DFT-PBE run on K2NiF4-type Rb₂ZnF₄ finished: calculated band-gap energy = 4.45 eV
PBEsol0 run on WMoSTe3 in P3m1, +1% biaxial strain in the (0001) plane (remark: doubtful: the step to a band edge, which was taken from another method's bands, may not hold here) finished: calculated band-gap energy = 1.10 eV
DFT-r2SCAN run on BaCa₃ in No. 225 finished: calculated band-gap energy = 0.00 eV
PBE0@PBE run on ferroelectric orthorhombic HfO₂, shear strain of +1.5% between the [100] and [010] directions finished: calculated band-gap energy = 7.00 eV; vs experimental value: unstrained HfO2 (phase not stated): band gap = 5.8 eV (approximate value)
DFT-PBEsol run on TaNbC2 in Pm finished: calculated band-gap energy = 0.00 eV
PBE+D3(BJ) run on 1T-TaTe2 in P-3m1 finished: calculated band-gap energy = 0.00 eV; vs experimental value: TaTe2 (C2/m): band gap = 0 eV (metallic, no gap)
SCAN run on Zr2CS MAX phase in P63/mmc, at 7.5 GPa finished: calculated band-gap energy = 0.00 eV; vs experimental value: Zr2CS (211 MAX phase, hexagonal, P63/mmc) at ambient pressure: band gap = 0 eV (metallic, no gap)
DFT-PBE run on Li₄GeSiTe₆ in No. 8 finished: calculated band-gap energy = 0.77 eV
DFT (LDA) run on Hg₂ZnTe₃ in No. 5, uniaxially strained by +1% along [100], zero transverse strain finished: calculated band-gap energy = 0.61 eV
PBE+D3(BJ) run on PdAs₂ in No. 139, biaxially strained by -1.2% in the (001) plane finished: calculated band-gap energy = 0.00 eV
GW (G₀W₀@PBE) run on Al₂PAs in No. 156 finished: calculated band-gap energy = 2.42 eV
DFT-r2SCAN run on PdAu in P4/nmm finished: calculated band-gap energy = 0.00 eV
DFT-PBEsol run on BaNi₂GeAs in No. 12, uniaxially strained by +2% along [010], zero transverse strain finished: calculated band-gap energy = 0.00 eV
DFT-PBEsol run on KLiH₂O₂ in No. 6, ε_biax = -3% in the (100) plane, all other strains zero finished: calculated band-gap energy = 3.07 eV
HSE06@PBE run on GaAlN₂ in No. 6 finished: calculated band-gap energy = 3.07 eV
RPBE run on tetragonal BaFe₂As₂ finished: calculated band-gap energy = 0.00 eV; vs experimental value: BaFe2As2 (phase not stated): band gap = 0 eV (a metal, no gap)
DFT (LDA) run on WZr₂SnSe₈ in No. 6, pressure: 4 GPa finished: calculated band-gap energy = 0.00 eV
HSE06@PBE run on Pb₂HfZrO₆ in No. 123 finished: calculated band-gap energy = 3.51 eV
PBE0@PBE run on ZnSiN₂ in No. 156 finished: calculated band-gap energy = 2.74 eV
rev-vdW-DF2 run on GaB₃N₂Sb₂ in No. 160 finished: calculated band-gap energy = 0.00 eV
DFT-r2SCAN run on ScInN2 in Pmn21, +1.6% uniaxial strain along [001] finished: calculated band-gap energy = 1.81 eV
r2SCAN+rVV10+SOC run on TaWMoP3 in Amm2, +2.4% uniaxial strain along [100], other dimensions held finished: calculated band-gap energy = 0.00 eV
HSE06@PBE run on Li₂TaNbO₆ in No. 5 finished: calculated band-gap energy = 5.69 eV
revPBE run on Mo₅Ge₃ in No. 140 finished: calculated band-gap energy = 0.00 eV; vs experimental value: band gap = 0 eV (metallic, no gap)